Calculated properties

AgF6GaSn [P3], +0.75% biaxial strain in the (0001) plane by r2SCAN+rVV10 -> strain energy 0.299 meV per atom, average in-plane stress (tensile positive) 0.895 GPa
Ca2Ni3CuSiGe [P3m1] by LDA -> mean density of states in a window of roughly ±0.2 eV centred on EF 0.500 states/eV per atom
HfZrS3Te [P3m1] by rev-vdW-DF2 -> mean density of states in a window of roughly ±0.2 eV centred on EF 0.246 states/eV per atom
Al3As7B2In2 [R3m], -3% biaxial strain in the (0001) plane, other dimensions held by r2SCAN -> computed bandgap 0.0 eV
chalcopyrite CuAlSe2 [I-42d] by GLLB-SC -> orientationally averaged effective hole mass (harmonic average) 0.497 m₀
HfMo2S8 [P-3m1] by DD-RSH-CAM -> computed smallest direct gap 1.160 eV
Br2Cl4STl2 [I4/mmm], on the lattice of Cs2SCl4Br2 by PBEsol -> me* 0.56 m₀
Ge3Ru4V [I4/mmm] by PET-OMat-S (machine-learned potential) -> volume 14 Å^3/atom
C3Mg2 [Pnnm], -1% biaxial strain in the (001) plane by LMBJ (remark: doubtful) -> orientationally averaged effective hole mass (harmonic average) 1.443 m₀
Ag5Al6 [Immm] by r2SCAN -> volume 17 Å^3/atom
B4FeNi7 [Cmm2], +3% shear strain between [001] and [010] by PBEsol+DMFT -> max. long-lived d moment (PM state) 0.989 μB, largest unscreened (instantaneous) d-shell local moment 1.965 μB, m*/m_band 1.741
AsPb [P-3m1] by r2SCAN+rVV10 -> formation energy per atom 0.1 eV/atom
FeLi6O4 [P1] by r2SCAN -> net magnetic moment μ 0.4 μ_B/atom
Br6TiTl [R-3] by PBEsol (remark: without LO-TO splitting) -> ω_max(Γ) 219 1/cm
InNi2Pd [P4/mmm] by PET-OMat-S (machine-learned potential) -> incompressibility 149 GPa
BaCrO4 [I41/a] by mTASK -> me* 3.76 m₀
Cu3NiPd [C2/c] by MACE-MPA-0 (machine-learned potential) -> lowest zone-center optical phonon frequency (negative if imaginary) 73.74 1/cm
LiZnCdGaSe4 [I-4], +1.5% biaxial strain in the (110) plane by B1WC -> computed bandgap 2.3 eV
AlBr4Cu [I-4] by HSE06 -> computed smallest direct gap 4.236 eV, Hill-averaged shear modulus GH 5.25 GPa, aggregate Young's modulus Y (VRH) 12.47 GPa, elastic stiffness c11 11.44 GPa, elastic stiffness c12 0.45 GPa, elastic stiffness c13 6.62 GPa [observed: AlBr4Cu (P-42c): optical gap 4.39 eV (powder, diffuse reflectance onset)]
Br7CuRb2 [I4/mmm] by PBEsol -> volume 32 Å^3/atom
Al2HgO4 [P-42m] by MACE-MPA-0 (machine-learned potential) -> Hill-averaged shear modulus GH 40.86 GPa, aggregate Young's modulus Y (VRH) 107.8 GPa, elastic stiffness c11 128.1 GPa, elastic stiffness c12 93.72 GPa, elastic stiffness c13 72.04 GPa, elastic stiffness c33 160.0 GPa
C5H4N2O3S2 [P-1] by LDA (remark: doubtful: it includes the strain energy of another functional's geometry) -> formation energy per atom -0.6 eV/atom
rhombohedral Bi2Se3, -0.5% uniaxial strain along [11-20] by r2SCAN+D3(BJ) -> strain energy 0.153 meV per atom, uniaxial stress (tension positive) -0.324 GPa
Al5As5GaSb [Pmm2], +1.5% shear strain between [100] and [010] by rMS-RPBEl -> orientationally averaged effective hole mass (harmonic average) 0.265 m₀, strain energy 0.524 meV per atom, shearing stress (τ) 0.452 GPa
Mo5Nb3 [P4/mmm] by PET-OMAD-S (machine-learned potential) -> volume 16 Å^3/atom
Bi2P2ScTi3 [P3m1], P3m1 order with 26% unlike pairs by HSE06 -> computed bandgap 0.0 eV
NbO6Sr2Zr [C2/m] by HSE06 (remark: doubtful: a missing or small moment may come from starting with too little spin, or none) -> computed bandgap 0.0 eV
AgNb8 [I4/mmm] by r2SCAN -> mean density of states in a window of roughly ±0.2 eV centred on EF 0.948 states/eV per atom, Hill-averaged shear modulus GH 37.64 GPa, aggregate Young's modulus Y (VRH) 105.2 GPa, elastic stiffness c11 211.4 GPa, elastic stiffness c12 167.1 GPa, elastic stiffness c13 131.8 GPa
CuMgRbTe2 [I-4m2], +1% uniaxial strain along [110] by OFR2 -> strain energy 0.230 meV per atom, uniaxial stress (tension positive) 0.264 GPa
CrRh3 [Pm-3m], +2% biaxial strain in the (001) plane, other dimensions held by LDA -> mean density of states in a window of roughly ±0.2 eV centred on EF 0.951 states/eV per atom, average Fermi velocity 4.763 10⁵ m/s, spin polarization ratio near the Fermi energy 39.44 %, highest spin moment of any atom 1.483 μB, E_MCA (positive: easy axis, negative: easy plane) -0.006 meV per atom, volumetric magnetocrystalline anisotropy Kmc (positive for easy axis, negative for easy plane) -0.078 MJ/m³
AlCoNiSi2 [P21/m] by HSE12s (remark: doubtful: it includes the strain energy of another functional's geometry) -> energy difference ΔE with respect to the P2/c ordered configuration 3.592 meV per atom
GaO8Pb4Ta [Cmmm], at 6 GPa by HSE06 -> me* 0.34 m₀